## LiN3 (R-3m, rhombohedral)
DFT (PBEsol) results
lowest optical phonon at the zone centre (negative if imaginary): 111.1 cm⁻¹
mean electronic relative permittivity: 2.817
long-wavelength refractive index (mean over directions): 1.678
birefringence (extraordinary less ordinary index): 0.563

## rutile NbO2, under 2.5 GPa pressure
hybrid DFT (HSE06) results
lowest optical phonon at the zone centre (negative if imaginary): 65.10 cm⁻¹

## NiCo2In3 (P4/mmm, tetragonal)
PET-OMat-S (machine-learned potential) results
lowest optical phonon at the zone centre (negative if imaginary): 82.26 cm⁻¹

## AgY2ScC (P4/mmm)
PET-MAD-S 1.6 (machine-learned potential) results
lowest optical phonon at the zone centre (negative if imaginary): 73.49 cm⁻¹

## ScInS3 (R3c, rhombohedral), same cell size and shape as ScBiS3
DFT (PBEsol) results
lowest optical phonon at the zone centre (negative if imaginary): 70.29 cm⁻¹
mean electronic relative permittivity: 9.209
long-wavelength refractive index (mean over directions): 3.035

## LaTaO4 (Cmc2_1, orthorhombic), +2% uniaxial strain parallel to [010]
DFT (r2SCAN) results
lowest optical phonon at the zone centre (negative if imaginary): 55.31 cm⁻¹
mean electronic relative permittivity: 4.672
long-wavelength refractive index (mean over directions): 2.161
experimental value: unstrained LaTaO4 (monoclinic P21/c): electronic permittivity 4.63 (ceramic, 300 K, infrared reflectivity fit)

## GaSeI (P2_1/m, monoclinic)
rVV10 results
lowest optical phonon at the zone centre (negative if imaginary): 36.88 cm⁻¹

## CaMg3H4N4 (P2, monoclinic)
DFT (r2SCAN) results
lowest optical phonon at the zone centre (negative if imaginary): 176.7 cm⁻¹

## WRu2Ni (P4/mmm, tetragonal)
MACE-MPA-0 (machine-learned potential) results
lowest optical phonon at the zone centre (negative if imaginary): 117.9 cm⁻¹

## Cs4Cu3Ag (Pmm2, orthorhombic)
BEEF-vdW results
lowest optical phonon at the zone centre (negative if imaginary): 14.82 cm⁻¹

## ZnNi2Sb (Fm-3m)
DFT (PBEsol) results
lowest optical phonon at the zone centre (negative if imaginary): 120.9 cm⁻¹

## Ca2Pt3Si (R-3m, rhombohedral)
PET-MAD-S 1.6 (machine-learned potential) results
lowest optical phonon at the zone centre (negative if imaginary): 75.64 cm⁻¹

## Au3Hg2 (I4/mmm)
hybrid DFT (HSE06) results
lowest optical phonon at the zone centre (negative if imaginary): 26.00 cm⁻¹

## In3AlAs2Sb2 (P3m1, trigonal), +2% uniaxial strain parallel to [0001]
DFT (PBEsol) results
lowest optical phonon at the zone centre (negative if imaginary): 27.78 cm⁻¹

## YScPdZn (Amm2, orthorhombic)
PET-OMat-S (machine-learned potential) results
lowest optical phonon at the zone centre (negative if imaginary): 95.19 cm⁻¹

## Co2SbAsS2 (P2_1, monoclinic), +2% uniaxial strain parallel to [001]
DFT (PBEsol) results
lowest optical phonon at the zone centre (negative if imaginary): 121.9 cm⁻¹

## ZnAgCl3 (P-31m, trigonal)
DFT (r2SCAN) results
lowest optical phonon at the zone centre (negative if imaginary): 21.13 cm⁻¹
mean electronic relative permittivity: 3.679
long-wavelength refractive index (mean over directions): 1.918
birefringence (extraordinary less ordinary index): -0.128

## WMo2S2Se4 (Cm, monoclinic), +2.4% uniaxial strain parallel to [010]
rVV10 results
lowest optical phonon at the zone centre (negative if imaginary): 89.35 cm⁻¹

## ZrPt2S2Se4 (C2/m, monoclinic)
r²SCAN+D3(BJ) results
lowest optical phonon at the zone centre (negative if imaginary): -60.13 cm⁻¹

## Y4Ti4Si3Ge (I4mm, tetragonal)
PET-OMat-S (machine-learned potential) results
lowest optical phonon at the zone centre (negative if imaginary): 99.41 cm⁻¹

## BaAu2SiTe3Se (P1, triclinic), +0.8% uniaxial strain parallel to [100]
hybrid DFT (HSE06) results
lowest optical phonon at the zone centre (negative if imaginary): 22.26 cm⁻¹

## SnSi7 (Cm, monoclinic), -1.6% (001) biaxial strain
hybrid DFT (HSE06) results
lowest optical phonon at the zone centre (negative if imaginary): 72.66 cm⁻¹

## monteponite (CdO), +0.8% (001) biaxial strain
hybrid DFT (HSE06) results
lowest optical phonon at the zone centre (negative if imaginary): 225.9 cm⁻¹

## SrZnO2 (Pnma), at 12 GPa
rigid-ion Morse (force field) results
lowest optical phonon at the zone centre (negative if imaginary): 82.95 cm⁻¹